zincblende MgTe; SevenNet-l3i5+D3(BJ) (machine-learned potential); volume 33.0 Å³/atom; vs experiment: MgTe (P63mc): volume 33.00 Å³/atom (diffraction)